PBEsol gives In2Al4PSb5 (Cm) ((001)-plane biaxial strain: -3.6%) a mean atomic volume of 27.9 Å³ per atom. HSE06+D3 gives C12H4N2Se2 (P-1) a mean atomic volume of 13.5 Å³ per atom. LDA gives CuFeBi (P4/nmm) a mean atomic volume of 16.1 Å³ per atom. r2SCAN predicts that TiMnO3-II has a mean atomic volume of 10.7 Å³ per atom. In the lab, TiMnO3 (R-3) shows a volume of 10.89 Å³/atom (diffraction).